According to PBEsol, rutile CrO$_2$ (P4$_2$/mnm, no. 136) has a mean atomic volume of 9.3 Å3/atom. In the lab, it shows a volume of 9.50 Å³/atom (diffraction).

According to optB88-vdW, Ga6P5As (Cm) has a computed energy band gap of 1.12 eV.

According to PBEsol, FeCoNi$_2$ (Pmma, no. 51) (on the lattice of FePtNi2) (remark: doubtful) has an electronic density of states near the Fermi level (within about 0.2 eV) of 0.877 states/eV per atom.

At the PBEsol level, SnGeSi2O8 (Cmm2) shows a ΔE$_f$ of -2.22 eV/atom.

At the SevenNet-l3i5 (machine-learned potential) level, Sc$_3$AlO$_6$ (Pm, no. 6) (remark: without LO-TO splitting) shows an ω$_{max}$(Γ) of 718 1/cm.

At the SevenNet-l3i5 (machine-learned potential) level, Pd$_3$GaBiS$_2$ (R$\bar{3}$m, no. 166) shows a Voigt–Reuss–Hill shear modulus of 16.85 GPa, a Hill Young's modulus E$_H$ of 45.19 GPa, a C11 of 70.46 GPa, a C12 of 40.90 GPa, a C13 of 38.43 GPa and a C33 of 54.71 GPa.

At the PBEsol level, SrSc$_2$HfO$_6$ (Imm2, no. 44) (at 8 GPa) shows a mean atomic volume of 11.9 Å3/atom.

According to r2SCAN, Co2Al5 (P63/mmc) (+1.5% biaxial strain in the (0001) plane) has a computed energy band gap of 0.00 eV.

According to HSEsol, NdO$_2$ (Fm$\bar{3}$m, no. 225) (at 4 GPa) has a largest on-site spin moment of 2.579 μ_B.

According to PET-MAD-S 1.6+D3(BJ) (machine-learned potential), beta-Ge3N4 (P63/m) (started as P63) has a mean atomic volume of 12.2 Å3/atom.

According to PBEsol, Tl$_3$Br$_2$I (P$\bar{6}$m2, no. 187) (-0.5% uniaxial strain along [0001]) has a computed lowest direct bandgap of 1.572 eV.

According to PBEsol, TaNb$_5$N$_6$ (Pmm2, no. 25) (+1% biaxial strain in the (100) plane) has a mean atomic volume of 10.7 Å3/atom.